How well do first-principles methods describe C2SO4F4 (P21/c)?

Volume
- calculated, r2SCAN+rVV10: 12.76 Å³/atom
- expt.: 13.80 Å³/atom (150 K, diffraction)